Simulation summary

Sb2S3 (space group C2/m); PET-OMat-S (machine-learned potential) (remark: doubtful: it includes the strain energy of another functional's geometry); formation energy: -0.2 eV/atom; vs experimental value: Sb2S3 (amorphous): formation enthalpy -35.2 kcal/mol (298 K, orange form)
δ-HfN; DFT-PBEsol; density of states within about 0.2 eV of the Fermi level: 0.300 states/eV per atom; mean Fermi velocity: 11.00 10⁵ m/s; energy relative to the P63/mmc structure: -28.46 meV/atom
HfS₃ (space group P2₁/m, monoclinic), -3% uniaxial strain along [001]; DFT (r2SCAN); computed smallest direct gap: 1.309 eV; vs experimental value: HfS3 (monoclinic ZrSe3-type, P21/m): smallest direct gap 2.3 eV (nanostructure, UV-vis-NIR absorption)
AgLaNb₂O₇ (space group I4̄m2, tetragonal), at 2.5 GPa; r2SCAN+rVV10; volume: 14 Å³/atom; vs experimental value: AgLaNb2O7 (I41/acd) at ambient pressure: volume 14.63 Å³/atom (diffraction)